Task: estimate the DFT-PBEsol result for InAlPSb in Pmmm.
Answer: formation energy 0.3 eV/atom

Measurements on SnZnCu2S4 (I-4) find a formation enthalpy of -468 kJ/mol (at 298 K, by reaction calorimetry from simple sulphides).
Q: What does DFT-r2SCAN give for SnZnCu2S4 in Aem2, orthorhombic?
A: The formation energy is -0.5 eV/atom.

Q: What does DFT-HSE06 give for Cd2Ag3PO6 in C2/m, monoclinic?
A: The formation energy is -1.0 eV/atom.

Task: estimate the revTPSS result for TiLa2N2S2 in I4/mmm, tetragonal (remark: doubtful: it includes the strain energy of another functional's geometry).
Answer: formation energy -2.0 eV/atom

Task: estimate the DFT-r2SCAN result for Bi2SnAgTe4 in P2/m, monoclinic.
Answer: formation energy -0.1 eV/atom

Q: What does MACE-MPA-0 (machine-learned potential) give for Ni3Co3Fe in P6_3/m, hexagonal?
A: The formation energy is 0.0 eV/atom.

Task: estimate the DFT-r2SCAN result for Nb2TaVPb4Sb4 in I4mm.
Answer: formation energy 0.2 eV/atom

Task: estimate the PET-OMat-S (machine-learned potential) result for FeNi2Sb in Fm-3m (remark: not the ground state).
Answer: formation energy 0.0 eV/atom

Q: What does DFT-r2SCAN give for Cd6STeSe4 in C2/m?
A: The formation energy is -0.6 eV/atom.

Task: estimate the DFT-HSE06 result for Sn4InAg2Au in P-3m1, trigonal.
Answer: formation energy 0.1 eV/atom

Task: estimate the PET-OMat-S+D3(BJ) (machine-learned potential) result for ordered MgSe0.125Te0.875 in Pmm2, orthorhombic.
Answer: formation energy -0.9 eV/atom

Q: What does DFT-PBEsol give for LaPdGaSi in Cmcm?
A: The formation energy is -0.9 eV/atom.